Simulation summary

We ran HSE06 on Y2Se3 in C2/m (-3% biaxial strain in the (001) plane) and found that its calculated lowest direct band-gap energy E_dir is 2.571 eV, its strain energy per atom is 15.73 meV/atom and its mean in-plane stress σ∥ (positive = tensile) is -3.038 GPa.
We ran rMGGAC on Mg2PbS3 in P-3m1 (+1% biaxial strain in the (0001) plane) and found that its calculated lowest direct band-gap energy E_dir is 2.610 eV.
We ran HSE06+D3(BJ) on Cu2Bi2O2SSe in P4mm (+2.4% uniaxial strain along [001], other dimensions held) and found that its calculated lowest direct band-gap energy E_dir is 1.614 eV, its strain energy per atom is 3.350 meV/atom and its uniaxial tensile stress (negative in compression) is 2.789 GPa. Experimentally, unstrained BiCuOS0.5Se0.5 (alloy, P4/nmm) has a band gap of 0.89 eV (infrared diffuse reflectance).
When PtS2Cl6 in P-1 (at 2 GPa) is calculated with LAK, the calculated lowest direct band-gap energy E_dir is 2.116 eV.
When LiBSiS4 in I-4 is calculated with HSE06, the calculated lowest direct band-gap energy E_dir is 4.025 eV.
When HfZrNiS4 in Cm is calculated with HSE06, the calculated lowest direct band-gap energy E_dir is 0.870 eV.
When TaNb2N5 in Cmc21 is calculated with PBEsol, the calculated lowest direct band-gap energy E_dir is 1.041 eV.
When ordered CuGaTe1.5S0.5 in C2 is calculated with MN15, the calculated lowest direct band-gap energy E_dir is 2.900 eV.
We ran r2SCAN+rVV10+SOC on Mg2Cd4SeTe5 in P3m1 and found that its calculated lowest direct band-gap energy E_dir is 0.812 eV.
When beta-CuCNS in P63mc is calculated with DD-r2SCANH, the calculated lowest direct band-gap energy E_dir is 4.301 eV. As measured, CuCNS (rhombohedral beta-CuCNS, R3m) has a smallest direct gap of 3.84 eV (film, UV-vis absorption).
We ran HSE06+D3 on SbAlSe3 in R3m and found that its calculated lowest direct band-gap energy E_dir is 1.075 eV.
We ran optB88-vdW on Zr4N4At3Br in Fmm2 and found that its calculated lowest direct band-gap energy E_dir is 0.845 eV.